{"compound": "Be2As2O7", "space_group": "P1", "method": "r2SCAN+rVV10", "volume [Å³ per atom]": 11.9}
{"compound": "ferrous telluride", "space_group": "I-4m2", "experiment": "FeTe (P63/mmc): volume 17.67 Å³/atom (diffraction)", "method": "r2SCAN+rVV10", "volume [Å³ per atom]": 27.6}
{"compound": "lithium perchlorate", "space_group": "I4_1/amd", "experiment": "LiClO4 (Pnma): volume 11.91 Å³/atom (173 K, diffraction)", "method": "rev-vdW-DF2", "volume [Å³ per atom]": 11.9}
{"compound": "Ni2ZrAl", "space_group": "P6_3/mmc", "method": "r2SCAN meta-GGA", "volume [Å³ per atom]": 14.5}
{"compound": "Re2TcRh2", "space_group": "R3m", "method": "r2SCAN meta-GGA", "volume [Å³ per atom]": 14.2}
{"compound": "Eu2PO3N", "space_group": "Cmc2_1", "method": "r2SCAN+rVV10", "volume [Å³ per atom]": 14.4}
{"compound": "strontium chlorate", "space_group": "Fdd2", "method": "r2SCAN+rVV10", "volume [Å³ per atom]": 15.0}
{"compound": "Mn2GeO6", "space_group": "P2_1", "method": "r2SCAN meta-GGA", "volume [Å³ per atom]": 9.2}
{"compound": "AlCr3N4", "space_group": "I4/mmm", "method": "r2SCAN meta-GGA", "volume [Å³ per atom]": 8.8}
{"compound": "Ni2ZnSe", "space_group": "I4/mmm", "method": "r2SCAN meta-GGA", "volume [Å³ per atom]": 12.8}
{"compound": "hexagonal GST-124", "space_group": "R-3m", "method": "r2SCAN+rVV10", "volume [Å³ per atom]": 31.0}
{"compound": "KCu2P4", "space_group": "I4/mmm", "method": "r2SCAN meta-GGA", "volume [Å³ per atom]": 18.6}
{"compound": "cobalt diboride", "space_group": "Fm-3m", "method": "DFT (PBE)", "volume [Å³ per atom]": 8.4}
{"compound": "BaZn2Sb2", "space_group": "I4/mmm", "method": "r2SCAN meta-GGA", "volume [Å³ per atom]": 27.7}
{"compound": "Sr2ScOsO6", "space_group": "C2/m", "method": "r2SCAN meta-GGA", "volume [Å³ per atom]": 12.8}
{"compound": "EuMo6S8", "space_group": "R-3", "experiment": "volume 18.62 Å³/atom (112 K, diffraction)", "method": "r2SCAN meta-GGA", "volume [Å³ per atom]": 18.9}
{"compound": "cubic trisodium antimonide", "space_group": "Fm-3m", "experiment": "Na3Sb (P63/mmc): volume 29.48 Å³/atom (diffraction)", "method": "r2SCAN meta-GGA", "volume [Å³ per atom]": 26.0}
{"compound": "LaBiMn2O6", "space_group": "Imm2", "method": "DFT (PBE)", "volume [Å³ per atom]": 12.2}
{"compound": "rutile vanadium(IV) oxide", "space_group": "P4_2/mnm", "experiment": "volume 9.77 Å³/atom (diffraction)", "method": "r2SCAN+U", "volume [Å³ per atom]": 9.8}
{"compound": "Co2Mn3O8", "space_group": "R3m", "experiment": "Co2Mn3O8 (Pmn21): volume 10.16 Å³/atom (diffraction)", "method": "r2SCAN+U", "volume [Å³ per atom]": 10.8}
{"compound": "BiAuSCl2", "space_group": "Cmcm", "method": "r2SCAN+rVV10", "volume [Å³ per atom]": 23.9}
{"compound": "Sr3Fe2O5(OH)4", "space_group": "P1", "method": "r2SCAN+rVV10", "volume [Å³ per atom]": 9.9}
{"compound": "CaMnTc2O6", "space_group": "R3", "method": "HSE06 hybrid DFT", "volume [Å³ per atom]": 12.0}
{"compound": "V6RhSi", "space_group": "Pm-3", "method": "r2SCAN meta-GGA", "volume [Å³ per atom]": 13.1}